formula, space group, system, functional, remark, result, expt.
rock salt hafnium(III) nitride, "Fm3̄m, #225", -, linear response in r²SCAN, -, total EPC strength 0.96, -
TiIrGe, Pnma, (210) surface, r2SCAN, -, surface energy 1.74 J/m^2, -
B1 Hf4 N3, "C2/m, #12", (311̄) facet, r2SCAN, -, surface energy 1.68 J/m^2, -
Sr2ZnAl, R3m, -, r2SCAN, -, "principal plasma energy ratio ħω_p,mid/ħω_p,max 0.94; solar absorptance of a flat surface 38 %; luminous transmittance in daylight (10 nm film) 52 %; localized surface plasmon resonance quality factor −ε1/ε2 at 633 nm 1.02; optical reflectivity at a wavelength of 633 nm 65 %; polarization contrast in reflectance at 633 nm 11 points", -
BaAu2SiS4, I222, -, r²SCAN+rVV10, -, r2SCAN Boltzmann-transport lattice thermal conductivity κl along the best-conducting direction at 300 K 2.69 W m-1 K-1, -
I3 Te1 Tl1, "P1, #1", -, AMSET (on r²SCAN's bands), -, μn (photodiode) 1.0 cm² V⁻¹ s⁻¹; hole mobility in the photodiode 1.2 cm² V⁻¹ s⁻¹, -
Hf5 Sc1 Si4, "Amm2, #38", (001) facet, r2SCAN, -, surface energy 2.18 J/m^2, -
Cu1 O3 Ta1, "C2/m, #12", -, r²SCANh, -, formation enthalpy -2.31 eV atom⁻¹, -
Ag1 Cu2 S4 Sb1, "I4̄2m, #121", temperature: 300, Boltzmann equation in the hybrid HSE06, -, "average κL at 300 K (HSE06, BTE) 1.78 W m-1 K-1; smallest eigenvalue of κ_lat (HSE06, phonon BTE, T = 300 K) 1.71 W m-1 K-1; κL,max/κL,min at 300 K (HSE06, BTE) 1.06; HSE06-BTE average phonon linewidth normalized by frequency at 300 K 4.07 %; coherence (tunnelling) conductivity normalised to total κL at 300 K (HSE06 + BTE) 6.78 %", -
Ni2 Sc3, "P4/mbm, #127", -, r²SCAN+rVV10, -, formation enthalpy -0.33 eV atom⁻¹, -
As7 Ge4 In1 Rb2, "Cm, #8", (401) facet, r2SCAN, -, surface energy 0.35 J/m^2, -
CaLaN4, P4/mmm, -, r2SCAN, -, average volume per atom 13.8 Å³ per atom, -
ScV2O6, P21, "temperature: 300, grain: 20", r²SCAN+U, without scattering by spins, "maximum directional κL at 300 K from the r2SCAN+U phonon Boltzmann transport equation 5.27 W m-1 K-1; average lattice thermal conductivity of the isotopically pure crystal at 300 K (BTE, r2SCAN+U) 4.18 W m-1 K-1; lattice thermal conductivity along the a axis at 300 K from the Boltzmann transport equation with r2SCAN+U 3.53 W m-1 K-1; lattice thermal conductivity along the b axis at 300 K (BTE, r2SCAN+U) 3.76 W m-1 K-1; phonon thermal conductivity in the c direction at 300 K from the BTE with r2SCAN+U force constants 5.26 W m-1 K-1", -
La6In11NbO28, C2, -, r2SCAN, -, formation enthalpy -2.45 eV atom⁻¹, -
Bi1 Sb3 Te3, "R3̄m, #166", -, Boltzmann equation in r²SCAN+rVV10, "without scattering by electrons; metallic, and in good metals electrons carry most of the heat; the lattice part leaves out scattering by electrons, so may be too high", "average κL at 300 K (BTE, r2SCAN) 1.50 W m-1 K-1", -
C3 Ti2 W2, "C2/m, #12", -, "r²SCAN, from the optical spectrum", -, intraband plasma energy ħω_p 4.12 eV, -
Ni3 Pd4, "R3̄m, #166", -, r2SCAN, -, current spin polarisation (positive for majority spin) 0.00 %; minimum directional plasma frequency 2.21 eV; maximum plasma frequency over all directions 6.37 eV; electron mean free path–resistivity product λρ_0 11.2 10⁻¹⁶ Ω m²; (ρλ)_min (best transport axis) 8.0 10⁻¹⁶ Ω m²; ρλ along the worst axis 57.1 10⁻¹⁶ Ω m², -
Cs1 F6 Ti1 V1, "Imma, #74", -, r²SCAN+U, -, lowest optical phonon frequency ω_opt(Γ) 25 cm^-1, -
Cu1 I5 Y4, "C2/m, #12", -, HSE06, -, calculated electronic band gap 0.00 eV, -
La2 O1, "P4/mmm, #123", -, r²SCAN+rVV10, -, density 7.16 g/cm³; formation energy ΔEcp relative to the most competing phases 30 meV per atom; cohesive energy of the solid 5.83 eV atom⁻¹; total density of states (TDOS) at EF 0.97 per eV per atom, -
Ge1 S4 Tl4, "Cc, #9", -, r²SCAN+rVV10, -, average volume per atom 27.3 Å³ per atom, volume 27.51 Å³/atom (diffraction)
Nb1 P1 Sc1, "Pnma, #62", -, r2SCAN, -, B0 148 GPa, -
Lu1 O4 W1, "P1̄, #2", temperature: 300, r²SCAN+U, -, "maximum directional κL at 300 K from the r2SCAN+U phonon Boltzmann transport equation 5.26 W m-1 K-1; average lattice thermal conductivity of the isotopically pure crystal at 300 K (BTE, r2SCAN+U) 4.90 W m-1 K-1; four-phonon contribution to the total scattering rate of heat-carrying phonons at 300 K (BTE, r2SCAN+U) 4.4 %; phonon mean free path at 50% cumulative lattice thermal conductivity at 300 K (BTE, r2SCAN+U) 16.8 nm; lattice thermal conductivity along the a axis at 300 K from the Boltzmann transport equation with r2SCAN+U 4.85 W m-1 K-1; lattice thermal conductivity along the b axis at 300 K (BTE, r2SCAN+U) 4.87 W m-1 K-1", -
Mg1 N1 Sr1, "Cmcm, #63", -, "r²SCAN, from the optical spectrum", -, intraband plasma energy ħω_p 3.03 eV, -